Calculations on Nb2W4PtAl in Pm with r2SCAN meta-GGA yield a mean distance from W to its 14 nearest neighbours of 2.932 Å and a mean distance from Nb to its 14 nearest neighbours of 2.939 Å.
With r2SCAN+D3(BJ), we obtain for the (110) surface plane of Sn$_{2}$BaO$_{3}$ in C2/c (d$_{slab}$ = 5.0 Å) a calculated band gap of 2.20 eV.
With r2SCAN meta-GGA, we obtain for Cu$_{6}$Pd$_{6}$Y in C2/m a lattice constant a of 9.868 Å, a lattice constant b of 8.743 Å and a lattice constant c of 4.952 Å.
With DFT (PBEsol), we obtain for the (100) surface of CaPd2Zn2 in I4/mmm (6.1 Å film) a surface energy of 1.17 J/m2.
With r2SCAN meta-GGA, we obtain for a neutral Se vacancy (next to 1 Cd and 3 Hg) in Cd6HgS5Se2 in R3m (42-atom cell) a calculated widest gap near the Fermi level of 1.018 eV and a calculated gap between filled and empty levels of 1.018 eV.
Calculations on a neutral C vacancy (site 1 of 4) in HfTi5C3 in C2/m (36-atom cell) with HISS yield a density of states within about 0.4 eV of the Fermi level of 0.422 states/eV per atom.
With r2SCAN+D3(BJ)-ATM, we obtain for Cd$_{2}$Rb$_{2}$SSe$_{2}$ in C2/m a volume of 30.9 Å³/atom.
Calculations on NiHfP in Pnma with DFT (PBEsol) yield a calculated band gap of 0.00 eV.
With PET-OMAD-S (machine-learned potential), we obtain for palladium(II) sulfide (PdS) in P6$_{3}$/mmc a volume of 15.6 Å³/atom. Experiment gives PdS (P42/m) a volume of 17.07 Å³/atom (diffraction).
Calculations on the (010) surface plane of In$_{4}$ScN$_{5}$ in Cm (d$_{slab}$ = 5.3 Å) with r2SCAN meta-GGA yield an ionization energy of 4.79 eV.
Calculations on Rh$_{2}$CoSe$_{2}$S$_{2}$ in Imma with SevenNet-0 (machine-learned potential) yield a volume of 17.7 Å³/atom.
Calculations on CuBa$_{2}$LiP$_{2}$ in P$\bar{6}$m2 with SevenNet-l3i5 (machine-learned potential) yield an elastic constant C44 of 27.33 GPa, a Poisson's ratio (Hill average) of 0.263, a longitudinal speed of sound in a polycrystal of 4.364 km/s, a transverse speed of sound in a polycrystal of 2.475 km/s and an elastic Debye temperature of 282.3 K.